Computed values

With PBEsol, we obtain for hexagonal LiNa₂CuSe₂ [P6̄m2] ((0001) in-plane biaxial strain of -0.5%) (remark: without LO-TO splitting) a highest-frequency Γ mode without LO–TO splitting of 469 cm⁻¹. When MoS2 (P63/mmc) at ambient pressure is measured, the highest zone-centre phonon is 470 cm⁻¹ (300 K, infrared reflectivity). Calculations on 3R-molybdenum(IV) sulfide (pressurized to 0.5 GPa) with PET-OMat-S+D3(BJ) (machine-learned potential) (remark: without LO-TO splitting) yield a highest-frequency Γ mode without LO–TO splitting of 453 cm⁻¹. In experiments on unstrained Si3N4 (P63/m), the highest zone-centre phonon is 1047 cm⁻¹ (Raman). With PBE, we obtain for willemite-II trisilicon tetranitride ((111)-plane biaxial strain: +3%, cell clamped out of plane) (remark: without LO-TO splitting) a highest-frequency Γ mode without LO–TO splitting of 847 cm⁻¹. Experiment gives unstrained NbC (Fm-3m) a zone-centre TO phonon of 17 THz (zone-centre optical mode, TO and LO not distinguished). With PBE, we obtain for hexagonal niobium(IV) carbide [P6̄m2] (fixed NbN cell) (remark: without LO-TO splitting) a highest-frequency Γ mode without LO–TO splitting of 557 cm⁻¹. Calculations on trigonal titanium(IV) sulfide [P3̄m1] with PBE+D3(BJ) (remark: without LO-TO splitting) yield a highest-frequency Γ mode without LO–TO splitting of 383 cm⁻¹. Calculations on orthorhombic CsLiGe₂ [Imm2] with PET-MAD-S 1.6 (machine-learned potential) (remark: doubtful: it relaxed to a cell whose proportions differ from the given one's by over 8%; without LO-TO splitting) yield a highest-frequency Γ mode without LO–TO splitting of 375 cm⁻¹. With EAM (force field), we obtain for CuCo3 [P4/mmm] (remark: without LO-TO splitting) a highest-frequency Γ mode without LO–TO splitting of 310 cm⁻¹. With SevenNet-l3i5 (machine-learned potential), we obtain for rhombohedral ScIn₂GaO₆ [R3] ((0001) in-plane biaxial strain of -3.6%) (remark: without LO-TO splitting) a highest-frequency Γ mode without LO–TO splitting of 645 cm⁻¹. With LDA, we obtain for hexagonal InGaS₂ [P6̄m2] (remark: without LO-TO splitting) a highest-frequency Γ mode without LO–TO splitting of 344 cm⁻¹. With MACE-MPA-0 (machine-learned potential), we obtain for orthorhombic KCu₂AuO₂ [Imm2] (remark: without LO-TO splitting) a highest-frequency Γ mode without LO–TO splitting of 650 cm⁻¹. Calculations on a sheet of MoTe2 with r2SCAN (remark: without LO-TO splitting) yield a highest-frequency Γ mode without LO–TO splitting of 292 cm⁻¹. Calculations on orthorhombic CuZnAlP₂ [Pmmm] with PBE+D3(BJ) (remark: without LO-TO splitting) yield a highest-frequency Γ mode without LO–TO splitting of 340 cm⁻¹. Calculations on tetragonal Cd₂HgSeTe₂ [I4̄m2] with Stillinger-Weber (force field) (remark: without LO-TO splitting) yield a highest-frequency Γ mode without LO–TO splitting of 239 cm⁻¹. As measured, Sn (diamond cubic (alpha-Sn), Fd-3m) has a highest zone-centre phonon of 198 cm⁻¹ (film, 300 K, Raman spectroscopy). With PET-OMAD-S (machine-learned potential), we obtain for α-elemental tin (+1.6% [001] uniaxial strain, lateral dimensions fixed) (remark: without LO-TO splitting) a highest-frequency Γ mode without LO–TO splitting of 180 cm⁻¹. Calculations on orthorhombic Mg₃SeTe₂ [Imm2] ((010) in-plane biaxial strain of +0.75%) with PBEsol (remark: without LO-TO splitting) yield a highest-frequency Γ mode without LO–TO splitting of 278 cm⁻¹. Calculations on trigonal Cd₂SSe [P3m1] (ε_[0001] = +1.5%, uniaxial) with PBEsol (remark: without LO-TO splitting) yield a highest-frequency Γ mode without LO–TO splitting of 261 cm⁻¹.